{"compound": "(001)-oriented CsI2Br surface", "space_group": "Pnma", "system": "14.5 Å film", "method": "HISS+SOC", "calculated band gap Eg [eV]": 3.18}
{"compound": "(100)-oriented GaCuPt2Sr surface", "space_group": "I-4m2", "system": "6.3 Å film", "method": "MS-PBEl", "calculated band gap Eg [eV]": 0.00}
{"compound": "NiPt2CoFe6", "space_group": "P4mm", "method": "HSEsol", "calculated band gap Eg [eV]": 0.00}
{"compound": "(100)-oriented Rb2SiH5F surface", "space_group": "I4mm", "system": "5.7 Å film", "method": "HSE06", "calculated band gap Eg [eV]": 3.60}
{"compound": "(111)-oriented Rh3Ti surface", "space_group": "Pm-3m", "system": "11.0 Å film", "experiment": "bulk Rh3Ti (Pm-3m): band gap 0 eV (a metal, no gap)", "method": "HSE06", "calculated band gap Eg [eV]": 0.00}
{"compound": "(010)-oriented FeSrN2 surface", "space_group": "P21/c", "system": "15.3 Å film", "method": "r2SCAN", "calculated band gap Eg [eV]": 0.00}
{"compound": "(110)-oriented Ni2WTi3 surface", "space_group": "P4/mmm", "system": "8.7 Å film", "method": "r²SCAN+rVV10", "calculated band gap Eg [eV]": 0.00}
{"compound": "MgScRhPd", "space_group": "F-43m", "system": "(110) surface, 4.5 Å film", "method": "vdW-DF3-opt1", "calculated band gap Eg [eV]": 0.00}
{"compound": "(100)-oriented In5AsSb4 surface", "space_group": "I-4", "system": "15.2 Å film", "method": "GAM", "calculated band gap Eg [eV]": 0.68}
{"compound": "Ta4C2SeS3", "space_group": "Pm", "method": "LDA", "calculated band gap Eg [eV]": 0.00}
{"compound": "(110)-oriented Pd8Si2P surface", "space_group": "C2/m", "system": "11.6 Å film", "method": "HSE06", "calculated band gap Eg [eV]": 0.00}
{"compound": "(11-20)-oriented Sn2SrTe3 surface", "space_group": "P-3m1", "system": "11.3 Å film", "method": "HISS", "calculated band gap Eg [eV]": 0.90}
{"compound": "Ru3CuAl2", "space_group": "P-3m1", "system": "(11-20) surface, 4.2 Å film", "method": "HSE06", "calculated band gap Eg [eV]": 0.00}
{"compound": "(010)-oriented Mo6W3Nb surface", "space_group": "P21/m", "system": "8.9 Å film", "method": "HSE06", "calculated band gap Eg [eV]": 0.00}
{"compound": "(10-10)-oriented Pb3Se2Te surface", "space_group": "P-3m1", "system": "11.4 Å film", "method": "HSE06", "calculated band gap Eg [eV]": 1.32}
{"compound": "(11-20)-oriented HgCaBr2 surface", "space_group": "R-3m", "system": "18.7 Å film", "method": "HSE12s+SOC", "remark": "doubtful: the result may owe much to the strain of another method's geometry", "calculated band gap Eg [eV]": 1.73}
{"compound": "(001)-oriented VLaO4 surface", "space_group": "I41/a", "system": "11.9 Å film", "experiment": "bulk VLaO4 (monoclinic monazite, P21/c): band gap 3.4 eV (powder, 300 K, diffuse reflectance)", "method": "HISS", "calculated band gap Eg [eV]": 5.35}
{"compound": "Ti2NbIn", "space_group": "Cmcm", "system": "(001) surface, 4.7 Å film", "method": "HSE12s", "calculated band gap Eg [eV]": 0.00}
{"compound": "Al4Pt3Pd3Ca2", "space_group": "Cmmm", "method": "HSEsol", "calculated band gap Eg [eV]": 0.00}
{"compound": "HfScP2", "space_group": "I41/amd", "method": "HISS", "calculated band gap Eg [eV]": 0.00}
{"compound": "(110)-oriented Hg2STe surface", "space_group": "I-42d", "system": "6.6 Å film", "method": "r²SCAN+SOC", "calculated band gap Eg [eV]": 1.04}
{"compound": "(001)-oriented Sn2Se3 surface", "space_group": "Pnma", "system": "14.3 Å film", "method": "HSE06", "calculated band gap Eg [eV]": 0.98}
{"compound": "WReNb2Se8", "space_group": "Cm", "method": "LDA", "calculated band gap Eg [eV]": 0.00}
{"compound": "(100)-oriented HgGeSe surface", "space_group": "Pmn21", "system": "9.7 Å film", "method": "HISS", "calculated band gap Eg [eV]": 0.82}